First-principles data

the zirconium tin sulfide ZrSnS4 (space group #115) (external pressure of 1 GPa) was studied in PET-OMat-S (machine-learned potential), where its volume equals 22 A^3/atom.
Measurements on NaNO3 (R-3c) find a volume of 12.48 Å³/atom (293 K, diffraction). Within DFT (PBE), nitratine (NaNO3) (space group #167) is found to have a volume of 13 A^3/atom.
InAu2PbSn2 intermetallic (space group #160) was studied in DFT (PBEsol), where its ρ equals 10.51 g/cm^3, its mean nearest-neighbor separation equals 2.859 Å, its unit-cell edge length a equals 4.669 Å, its lattice constant c equals 23.93 Å and its avg. NN distance at the In site (4 neighbors) equals 2.827 Å.
ordered In0.5Ga0.5Sb (space group #156) ((0001) biaxial strain, ε = +2%) was studied in WC, where its lowest zone-center optical phonon frequency (negative if imaginary) equals 33.18 cm⁻¹.